compound  symmetry  case  experimental value  method  remark  result
Ga3B2SbN3As3  No. 157  -  -  GGA-PBEsol  -  heat of formation 0.01 eV atom⁻¹
chlorothiazide (C7H6ClN3O4S2)  No. 1  -  -  r2SCAN+D3(BJ)-ATM  doubtful: the cell isn't fully relaxed  heat of formation -0.36 eV atom⁻¹
Be2ZnSe3  No. 9  -  -  PBEsol0  -  calculated min. direct gap 4.413 eV
Ti3MoNi4  No. 166  -  -  MACE-MPA-0 (machine-learned potential)  -  C44 37.00 GPa; ν_VRH 0.408; longitudinal sound velocity v_l (polycrystalline) 5.289 km/s; S-wave velocity of the polycrystalline material 2.086 km/s; elastic Debye temperature θ_D 295.7 K
ZrIrSi  No. 189  -  -  GGA-PBEsol  -  heat of formation -0.99 eV atom⁻¹
Li4Sr4Bi3Sb  I4mm  +0.75% uniaxial strain along [100]  -  r2SCAN meta-GGA  -  reciprocal of the direction-averaged inverse hole effective mass 0.236 m_0; energy difference ΔE with respect to the unstrained lattice 0.303 meV/atom; stress along the uniaxial loading direction (positive for tension) 0.440 GPa
BeHg3Te4  No. 121  -  -  SevenNet-0 (machine-learned potential)  -  C44 14.12 GPa; ν_VRH 0.365; longitudinal sound velocity v_l (polycrystalline) 2.613 km/s; S-wave velocity of the polycrystalline material 1.204 km/s; elastic Debye temperature θ_D 126.5 K
TaMoIr2Co4  No. 38  -  -  AM05  doubtful: it includes the strain energy of another functional's geometry  heat of formation -0.27 eV atom⁻¹
ordered ScTe0.5S0.5  No. 123  -  -  r2SCAN meta-GGA  -  density 4.712 g/cm^3; mean nearest-neighbour (NN) spacing 2.800 Å; lattice parameter along the a axis 3.963 Å; c 5.599 Å; mean distance between the sulfur site and the 6 closest atoms 2.802 Å
NbRe2Se2Te4  No. 156  -  -  r2SCAN+rVV10  -  magnetic moment per atom 0.27 Bohr magnetons per atom
VCoSi  No. 189  -  -  GGA-PBEsol  -  density 6.529 g/cm^3; mean nearest-neighbour (NN) spacing 2.334 Å; lattice parameter along the a axis 5.900 Å; c 3.491 Å; mean distance between the vanadium site and the 15 closest atoms 2.734 Å
CaPtO3  No. 63  +0.75% shear strain between [100] and [010]  -  HSE12  -  calculated min. direct gap 3.675 eV
Ag2SnSbTe4  P2/m  -  -  AM05  doubtful: it includes the strain energy of another functional's geometry  heat of formation -0.12 eV atom⁻¹
La2NiAgGe4  No. 38  -  -  SevenNet-0 (machine-learned potential)  -  heat of formation -0.66 eV atom⁻¹
Zr4HgC2Bi  No. 187  -  -  SOGGA  -  calculated band gap 0.00 eV
Ti3NbSe3Te5  P3m1  -  -  rev-vdW-DF2  -  mean atomic volume 25.2 Å3/atom
ordered Si0.75Ge0.25S2  No. 121  -  -  DFT-LDA  -  calculated band gap 1.06 eV
NaCd2GaO4  I-42m  -  -  HSE12  -  calculated min. direct gap 2.948 eV
Ag12In3Au  No. 42  -  -  HSE06 hybrid DFT  doubtful: the average over energy may be far from the value at the Fermi level itself, and can even change the other way  N(E) within ~0.4 eV of E_F 0.250 states/eV per atom
monoclinic Ba2BiTaO6  -  +3% biaxial strain in the (010) plane  Ba2BiTaO6 (R-3): band gap 3.2 eV (film, 40 nm, optical absorption)  GGA-PBEsol  -  calculated band gap 2.29 eV
NbW2Mo3Co7  R3m  -  -  r2SCAN meta-GGA  -  N(E) within ~0.4 eV of E_F 1.063 states/eV per atom; DOS spin polarization near E_F -22.39 %; largest local magnetic moment (spin contribution) 1.826 μ_B
HfRh5  No. 65  -1% biaxial strain in the (001) plane  -  GGA-PBEsol  -  calculated band gap 0.00 eV
Y2W  No. 139  at 2 GPa  -  AM05  -  N(E) within ~0.2 eV of E_F 1.402 states/eV per atom; average band velocity magnitude at E_F 3.476 10⁵ m/s
Mg2Zr2AgPdIn2  P-4m2  -  -  GGA-PBEsol  -  mean atomic volume 19.4 Å3/atom